Calculated properties

| Crystal | Space group | Case | measured | Method | Remark | Result |
|---|---|---|---|---|---|---|
| TiMn2B6 | R-3m, rhombohedral | - | - | r2SCAN+rVV10 | - | net magnetic moment μ 0.66 Bohr magnetons per atom |
| (11-20) Ge3C surface | R3m, rhombohedral | thickness t = 7.2 Å | - | r²SCAN | doubtful: so small a gap may close between the k-points | calculated VBM–CBM gap 0.05 eV |
| VMoN2 | P-3m1, trigonal | - | - | PET-MAD-S 1.6 (machine-learned potential) | - | volume per atom 9.4 A^3/atom |
| Bi2Te2Se | R-3m, rhombohedral | two-dimensional crystal, 1 monolayer | - | PBE+D3(BJ) | - | VBM depth below vacuum 5.37 eV |
| MoSeTe | Pmma | sheet, 2 layers | - | PET-OMAD-S+D3(BJ) (machine-learned potential) | - | cleavage energy 0.96 J m⁻² |
| YSc3AlN5 | Cm, monoclinic | neutral native nitrogen interstitial (N_i), simulation box of 30 atoms | - | PBE0 | doubtful: the run may have ended in a false, metastable or unconverged electronic or spin state | calculated width of the largest electronic gap close to EF 0.243 eV; calculated HOMO-LUMO energy gap ΔEHL 0.000 eV; net spin magnetisation per cell 0.500 Bohr magnetons; max. atomic spin moment ms 0.123 Bohr magnetons |
| Na4SeS | P4/mmm, tetragonal | - | - | MACE-MPA-0+D3(BJ) (machine-learned potential) | - | formation energy referenced to the Fm-3m phases of Na2S and Na2Se 5.265 meV per atom |
| Hf3S4Se2 | Cm, monoclinic | two-dimensional crystal, number of layers: 2 | - | r²SCAN | - | calculated Eg (direct) 1.238 eV |
| rutile ruthenium dioxide | - | - | volume 10.45 Å³/atom (diffraction) | SevenNet-l3i5 (machine-learned potential) | - | volume per atom 10.8 A^3/atom |
| ScInAl2O6 | R3, rhombohedral | zinc incorporated on the aluminum sublattice (ZnAl) (site 1 of 2), 1 of 8 replaced | - | GGA-PBE | - | net spin magnetisation per cell 1 Bohr magnetons; max. atomic spin moment ms 0.100 Bohr magnetons |
| InSi26C27 | F-43m, cubic | - | - | r²SCAN | - | max. atomic spin moment ms 0.088 Bohr magnetons |
| boron nitride | Cmc2_1, orthorhombic | neutral boron vacancy (VB), 32-atom simulation cell, -3% equibiaxial strain parallel to (10-10) | - | GGA-PBEsol | - | net spin magnetisation per cell 2.952 Bohr magnetons; max. atomic spin moment ms 0.433 Bohr magnetons |
| ZrTiSe2Te2 | Pm, monoclinic | - | - | r²SCAN | doubtful: it includes the strain energy of another functional's geometry | E_f -1.15 eV/atom |
| O1-nickel dioxide | P-3m1, trigonal | - | - | PBE+D3(BJ) | - | a-axis length 2.818 Å; volumetric mass density 4.986 g/cm^3; mean nearest-neighbour distance 1.881 Å; average interlayer distance d 4.391 Å |
| NaSbSeTe | Pmn21 | neutral Se interstitial, 32-atom cell, from the pure elements | - | PBE+D3(BJ) | - | ΔEf 1.03 eV |
| (1 0 0) PbSn4SeTe4 surface | I4mm, tetragonal | thickness t = 4.5 Å | - | GGA-PBE | - | VBM depth below vacuum 4.71 eV |
| (11-20) ScAlCTe surface | R3m, rhombohedral | thickness t = 15.2 Å | - | HSE03 | - | VBM depth below vacuum 4.79 eV |
| (11-20) NaCrSe2 surface | R-3m, rhombohedral | thickness t = 3.8 Å | - | GGA-PBE | - | max. atomic spin moment ms 2.812 Bohr magnetons |
| MgCdZnTe3 | P3m1, trigonal | antimony incorporated on the tellurium sublattice (SbTe) (next to 4 Cd), 1 of 18 replaced | - | r²SCAN | - | a-axis length 4.478 Å; length of lattice vector c 22.41 Å; mean dopant–neighbour distance over the 4 closest atoms 2.759 Å; ΔV/V (per-atom volumes) -0.271 % |
| MgNSe3 | R-3 | - | - | PBE+D3(BJ) | - | volume per atom 19.7 A^3/atom |
| SnSSe | C2/m, monoclinic | two-dimensional crystal, number of layers: 2 | - | MACE-MPA-0+D3(BJ) (machine-learned potential) | - | cleavage energy 0.38 J m⁻² |
| (1 1 0) Mg3ZnS4 surface | P4/mmm, tetragonal | thickness t = 12.7 Å | - | HSE06@PBE | - | VBM depth below vacuum 5.87 eV |
| iron palladium | P6_3/mmc, hexagonal | neutral iron vacancy (VFe), supercell size: 36 atoms, chemical potential limit: Fe-rich | - | PET-OMat-S (machine-learned potential) | - | ΔEf 1.18 eV |
| (1 0 0) magnesium metasilicate surface | C2/m, monoclinic | thickness t = 12.6 Å | - | GGA-PBE | - | VBM depth below vacuum 7.70 eV |